Task: estimate the r2SCAN+rVV10 result for RbKSn2I6 [R3, #146].
Answer: total magnetic moment per atom 0.00 μ_B/atom

Q: What does PBE give for BaSeO3 [P2_1/m, #11]?
A: The computed energy gap is 3.92 eV.

Q: What does G0W0 from r2SCAN give for KClF4 [I4/mcm, #140] (start: r²SCAN)?
A: The lowest direct QP gap from one-shot GW starting from r2SCAN is 8.07 eV and the lowest direct bandgap relative to the fundamental bandgap (one-shot GW from r2SCAN) is 0.05 eV.

Q: What does r2SCAN give for TiHg [P4/mmm, #123]?
A: The maximum on-site magnetic moment is 0.95 Bohr magnetons, the magnetization is 0.00 T, the magnitude of the spin polarization at the Fermi level is 0.0 % and the energy gain of the FM state over the most stable alternative spin configuration is -4 meV per magnetic atom.

Q: What does r2SCAN+rVV10 give for CuMnSeI [P4/nmm]?
A: The total magnetic moment per atom is 0.00 μ_B/atom.

Task: estimate the HSEsol result for Li3NbSeS3 [I-43m, #217].
Answer: atomic volume 17.2 Å³ per atom

Task: estimate the r2SCAN+U result for NiVCl6 [R3, #146].
Answer: enthalpy of formation -1.14 eV atom⁻¹

Q: What does r2SCAN give for Ba3U4O13 [I4/mmm]?
A: The atomic volume is 16.0 Å³ per atom.

Q: What does PBEsol give for L12 Fe3Pt [Pm-3m]?
A: The maximum on-site magnetic moment is 2.16 Bohr magnetons, the magnetization is 0.00 T, the magnitude of the spin polarization at the Fermi level is 0.0 % and the energy gain of the FM state over the most stable alternative spin configuration is -8 meV per magnetic atom.
In the lab, it shows an ordered moment of 2.7 μB (for Fe). In the lab, Fe0.75Pt0.25 (alloy, Fm-3m) shows a saturation moment per atom of 2.2 μB (magnetization).

Q: What does r2SCAN+D4 give for CNSeI [Cmc21]?
A: The mass density is 3.65 g/cc and the signed distance to the hull of all other phases (positive above) is 474 meV/atom.

Q: What does r2SCAN+U give for MgMnO2 [C2/c, #15]?
A: The enthalpy of formation is -2.49 eV atom⁻¹.

Q: What does r2SCAN give for V2AsCl [R-3m]?
A: The atomic volume is 18.7 Å³ per atom.

Q: What does HSE06 give for Ba3Al2O5Cl2 [I4/mmm]?
A: The computed Eg (direct) is 5.12 eV.

Q: What does HSE06 give for Tl2PtF6 [Fm-3m, #225]?
A: The total magnetic moment per atom is 0.00 μ_B/atom.

Task: estimate the r2SCAN+rVV10 result for Cr3TeBr4Cl3 [P3m1].
Answer: signed distance to the hull of all other phases (positive above) 17 meV/atom

Q: What does r2SCAN+rVV10 give for KLu2AuO4 [P-3m1, #164] (gap: HSE06, wavelength: 589, thickness: 500)?
A: The computed Kane parameter Ep for the transition across the lowest direct bandgap is 4.37 eV.

Task: estimate the r2SCAN+U result for BeMn2O4 [I41/amd].
Answer: total magnetic moment per atom 0.00 μ_B/atom

Q: What does r2SCAN give for LiYGe [P-62m]?
A: The total magnetic moment per atom is 0.00 μ_B/atom.

Task: estimate the r2SCAN result for HfTaCo2 [Fm-3m, #225].
Answer: maximum on-site magnetic moment 1.53 Bohr magnetons, magnetization 0.56 T and magnitude of the spin polarization at the Fermi level 76 %

Q: What does r2SCAN give for PbHgF3 [I4/mmm, #139]?
A: The atomic volume is 17.0 Å³ per atom.

Q: What does r2SCAN give for Cs3CrF5 [P4/mbm, #127]?
A: The enthalpy of formation is -2.89 eV atom⁻¹.

Q: What does r2SCAN give for half-Heusler MgPtSn?
A: The enthalpy of formation is -0.73 eV atom⁻¹.

Q: What does r2SCAN+U give for Li3NiO2F2 [I4/mmm]?
A: The atomic volume is 8.2 Å³ per atom.

Task: estimate the r2SCAN result for K2MnVF6 [Fm-3m, #225].
Answer: shear elastic modulus 33 GPa and Young's modulus 86 GPa

Task: estimate the HSE06 result for K2Hg3S4 [Ibam, #72].
Answer: computed Eg (direct) 2.68 eV

Task: estimate the r2SCAN+rVV10 result for Cs2AgCuF8 [Immm, #71].
Answer: computed energy gap 1.73 eV

Task: estimate the r2SCAN+rVV10 result for RbAuBr4 [P21/c].
Answer: mass density 5.11 g/cc, signed distance to the hull of all other phases (positive above) -26 meV/atom and cohesive energy (E_coh) 2.62 eV atom⁻¹
In the lab, RbAuBr4 (phase not stated) shows a density of 4.92 g/cm³ (pycnometry).

Task: estimate the PBE result for RbICl [P4_2/m, #84].
Answer: mass density 1.81 g/cc, signed distance to the hull of all other phases (positive above) 47 meV/atom and cohesive energy (E_coh) 2.45 eV atom⁻¹

Q: What does r2SCAN give for BaVMnH6 [Ima2, #46]?
A: The enthalpy of formation is -0.35 eV atom⁻¹.

Task: estimate the r2SCAN result for Hf4Nb5B2C8 [R-3m, #166].
Answer: total magnetic moment per atom 0.00 μ_B/atom

Q: What does r2SCAN+rVV10 give for RbMn2Be2P3 [P4mm, #99]?
A: The mass density is 3.52 g/cc, the signed distance to the hull of all other phases (positive above) is 43 meV/atom and the cohesive energy (E_coh) is 3.78 eV atom⁻¹.

Q: What does r2SCAN give for Co2FeTiS4 [Cm, #8]?
A: The atomic volume is 19.6 Å³ per atom.